Calculated properties

formula, symmetry, system, theory, V/N [A^3/atom], experiment
ThRh, Cmcm, -, DFT (r2SCAN), 23.2, -
trigonal Mo₂S₃Te, "P3m1, No. 156", -0.75% [0001] uniaxial strain, PET-OMat-S+D3(BJ) (machine-learned potential), 18.8, -
hexagonal ZrTiAs₂, "P-6m2, No. 187", P-6m2 atomic arrangement with 27% mixed pairs, DFT (PBEsol), 18.3, -
AgBiO2, P4mm, at 3 GPa, PBE+D3(BJ), 14.5, -
orthorhombic PbZrO₃, "Amm2, No. 38", (100) in-plane biaxial strain of +3%, DFT (PBE), 15.6, unstrained PbZrO3 (Amm2): volume = 14.36 Å³/atom (diffraction)
zinc-blende SiC, -, -1.2% [001] uniaxial strain, Tersoff (force field), 9.7, unstrained SiC (F-43m): volume = 10.35 Å³/atom (diffraction)
rhombohedral BiScO₃, "R3c, No. 161", -, DFT (PBE), 14.1, BiScO3 (C2): volume = 13.73 Å³/atom (diffraction)
hexagonal HgTe, "P6₄22, No. 181", -, MACE-MPA-0 (machine-learned potential), 32.2, HgTe (F-43m): volume = 34.01 Å³/atom (diffraction)
orthorhombic MgZn₂Te₃, "Imm2, No. 44", (001) in-plane biaxial strain of +1%, PET-OMAD-S (machine-learned potential), 29.9, -
hcp Ru, P63/mmc, -0.75% biaxial strain in the (10-10) plane, DFT (LDA), 12.9, unstrained Ru (P63/mmc): volume = 13.57 Å³/atom (diffraction)
monoclinic SnSi₅Ge₆, "Cm, No. 8", -2.4% [100] uniaxial strain, PET-OMAD-S (machine-learned potential), 22.0, -
cubic Cs₂HfI₆, "Fm-3m, No. 225", (110) in-plane biaxial strain of +1%, DFT (PBE), 49.3, unstrained Cs2HfI6 (Fm-3m): volume = 43.46 Å³/atom (diffraction)
orthorhombic In₃Ga₂P₃As₂, "Imm2, No. 44", -, SevenNet-l3i5 (machine-learned potential), 25.3, -
NaBiNH, R3m, -, vdW-DF, 17.2, -
Fe4N, P-43m, -, PET-OMat-S (machine-learned potential), 10.9, volume = 10.89 Å³/atom (diffraction)
rhombohedral Ti₃HfCN₃, "R3m, No. 160", (0001) in-plane biaxial strain of -1%, PET-OMat-S (machine-learned potential), 10.2, -